Simulation summary

Cs3RbOI2 (space group Immm, orthorhombic), -1% (001) biaxial strain
functional: HSE06
unit cell dimension a: 5.679 Å
unit cell dimension b: 5.847 Å
c: 19.25 Å
ρ: 3.917 g/cm3
average nearest-neighbor distance: 3.148 Å
minimum first-shell distance around Rb: 2.839 Å

CsUAuS3 (space group Cmcm, orthorhombic)
functional: PBEsol+SOC
electronic density of states near the Fermi level (within about 0.4 eV): 0.875 states/eV per atom
largest local spin magnetic moment μ_spin: 1.651 μ_B
maximum magnitude of the site-projected orbital moment: 2.409 μ_B

CuAl8 (space group I4/mmm, tetragonal), +1% (001) biaxial strain
functional: LDA
calculated energy band gap: 0.00 eV

In2O3 (space group Pbcn, orthorhombic)
functional: r²SCAN
unit cell dimension a: 7.991 Å
unit cell dimension b: 5.527 Å
c: 5.621 Å
ρ: 7.427 g/cm3
average nearest-neighbor distance: 2.146 Å
observed: a = 7.929, b = 5.482, c = 5.59 Å (powder, on the paper's own axes); In2O3 (cubic, Ia-3): density = 7040 kg/m³